According to HISS, alpha-MoB₂ has a density of states within about 0.4 eV of the Fermi level of 0.381 states/eV per atom. According to r2SCAN, the (010) surface plane of YS₂ (C2/m, no. 12) (4.3-Å-thick slab) has a surface energy of 0.66 J/m². According to PBEsol, the (112̄0) surface plane of SnGe₄S₃Te₂ (R3m, no. 160) (6.0-Å-thick slab) has an ionization potential of 4.70 eV. At the HSE06 level, a (0001) film of Ag3Cu (about 9 Å thick, with Zn for the outermost Ag) shows a density of states within about 0.2 eV of the Fermi level of 0.229 states/eV per atom. According to PBEsol+U, stannite Cu₂ZnGeS₄ (I4̄2m, no. 121) has a calculated widest gap near the Fermi level of 1.008 eV and a calculated gap between filled and empty levels of 1.008 eV. Measurements on Cu2ZnGeS4 (I-42m) find a band gap of 2.25 eV (stannite, 300 K, direct). According to SevenNet-l3i5 (machine-learned potential), a neutral In vacancy (site 4 of 4) in In4Ga3As6Sb (R3m) (42-atom cell, from the pure elements) has a defect formation energy of 1.92 eV. At the r²SCAN-L level, BaMgAu (P4/nmm) shows a density of states within about 0.2 eV of the Fermi level of 0.725 states/eV per atom. At the MACE-MPA-0 (machine-learned potential) level, BaIn₂O₄ (Fd3̄m, no. 227) shows a volume of 17.0 Å³ per atom. As measured, BaIn2O4 (P21/c) has a volume of 14.68 Å³/atom (diffraction). According to PBEsol, ZrRu2Si2 (I4/mmm) has an energy of formation of -0.81 eV per atom. At the r2SCAN level, a silver atom occupying a platinum lattice site in BaPtSi₃ (I4mm, no. 107) (1 of 5 replaced) shows a density of states within about 0.4 eV of the Fermi level of 0.308 states/eV per atom. At the PET-MAD-S 1.6 (machine-learned potential) level, a neutral La interstitial in La2PdSi3 (P6/mmm) (24-atom cell, from the pure elements) shows a defect formation energy of 3.87 eV. According to r²SCAN+D3(BJ), the (110) surface plane of beta-W (15.1-Å-thick slab) has a density of states within about 0.2 eV of the Fermi level of 0.717 states/eV per atom.